First-principles data

According to PBEsol, trigonal MnMo2CoGe2 [P3m1, no. 156] has a volume of 13.6 Å³/atom.
According to PBEsol, orthorhombic AuAsSn2O6 [Pmm2, no. 25] has a volume of 14.2 Å³/atom.
At the rev-vdW-DF2 level, ZnFeSe2 [P-4m2] (+2% uniaxial strain along [001]) shows a volume of 21.4 Å³/atom.
According to PET-OMat-S (machine-learned potential), rock-salt CaS [Fm-3m, no. 225] (biaxially strained by +2.4% in the (111) plane) has a volume of 24.1 Å³/atom. In experiments on unstrained CaS (Fm-3m), the volume is 23.03 Å³/atom (diffraction).
At the r²SCAN level, monoclinic YScAl4N6 [Cm, no. 8] shows a volume of 12.0 Å³/atom.
At the Stillinger-Weber (force field) level, orthorhombic Cd2Zn3Se4Te [Imm2, no. 44] shows a volume of 25.7 Å³/atom.
According to PBE+D3(BJ), orthorhombic AgScOSe [Pmm2, no. 25] (at 2 GPa) has a volume of 23.7 Å³/atom.
At the LDA level, tetragonal Au4VO4 [I-42m, no. 121] shows a volume of 14.5 Å³/atom.
At the LDA level, B2 NiAl [Pm-3m, no. 221] (at 4 GPa) shows a volume of 11.0 Å³/atom. In experiments on NiAl (Pm-3m) at ambient pressure, the volume is 11.96 Å³/atom (diffraction).
At the vdW-DF-C09 level, NbWN2Cl2 [Cm] (-1.2% biaxial strain in the (100) plane) shows a volume of 14.4 Å³/atom.
At the PBEsol level, Pb4SSe3 [Imma] shows a volume of 27.4 Å³/atom.
At the PBEsol level, cubic ZnN2O6 [Pa-3, no. 205] (+1.5% uniaxial deformation along [111]) shows a volume of 11.7 Å³/atom.
At the PBEsol level, rhombohedral LiMg2Mn3O8 [R3m, no. 160] (at 5 GPa) shows a volume of 9.5 Å³/atom.
According to SevenNet-l3i5+D3(BJ) (machine-learned potential), cubic BaTiO3 [Pm-3m, no. 221] has a volume of 12.9 Å³/atom. Experimentally, it has a volume of 12.89 Å³/atom (diffraction).
At the BLYP level, HfSnO4 [I41md] (at 15 GPa) shows a volume of 12.2 Å³/atom.
At the SevenNet-0 (machine-learned potential) level, CuInO2 [P4mm] (at 6 GPa) (remark: doubtful) shows a volume of 11.2 Å³/atom. When CuInO2 (R-3m) at ambient pressure is measured, the volume is 13.60 Å³/atom (diffraction).
According to PBEsol, ScNbGe2 [Amm2] has a volume of 17.4 Å³/atom.
At the vdW-DF-cx level, trigonal PtMoSe3Te [P3m1, no. 156] shows a volume of 21.5 Å³/atom.
According to PBE, rhombohedral TiSiC2 [R3m, no. 160] has a volume of 12.6 Å³/atom.
At the PBEsol level, rhombohedral KNbO3 [R3m] (-1% biaxial strain in the (0001) plane) shows a volume of 12.6 Å³/atom. In experiments on unstrained KNbO3 (P4mm), the volume is 12.98 Å³/atom (diffraction).
At the r²SCAN+rVV10 level, 1T-TiSe2 [P-3m1] shows a volume of 22.1 Å³/atom. In experiments on TiSe2 (P-3m1), the volume is 21.60 Å³/atom (diffraction).
At the PBEsol level, orthorhombic Ag4Cu3Al [Pmm2, no. 25] (biaxially strained by +3% in the (100) plane) shows a volume of 15.0 Å³/atom.
According to PBEsol, orthorhombic Na3Sb [Pmm2, no. 25] (at 4 GPa) has a volume of 23.9 Å³/atom. Measurements on Na3Sb (P63/mmc) at ambient pressure find a volume of 29.48 Å³/atom (diffraction).
At the PBE+D3 level, alpha-SnO shows a volume of 18.4 Å³/atom. As measured, it has a volume of 17.48 Å³/atom (diffraction).
At the PBEsol level, β-Mg3As2 [P-3m1, no. 164] shows a volume of 21.0 Å³/atom. When Mg3As2 (Pn-3m) is measured, the volume is 22.70 Å³/atom (diffraction).
At the r²SCAN+rVV10 level, rosiaite-type NiSb2O6 [P-31m] shows a volume of 11.3 Å³/atom.
At the PBEsol level, PdPtSTe [Pmm2] shows a volume of 22.1 Å³/atom.
At the PBEsol level, cubic PbCaHfZrO6 [F-43m, no. 216] shows a volume of 13.8 Å³/atom.
According to MACE-MPA-0 (machine-learned potential), hexagonal KBi4O6I [P6/mmm, no. 191] has a volume of 28.8 Å³/atom.
According to rev-vdW-DF2, trigonal ZrSn2S6 [P-3m1, no. 164] has a volume of 22.9 Å³/atom.
At the r²SCAN level, Hf2ZrSnS8 [I-42m] shows a volume of 20.8 Å³/atom.
According to PBEsol, GeSiN2O [Cm] (-3.6% biaxial strain in the (001) plane) has a volume of 12.2 Å³/atom.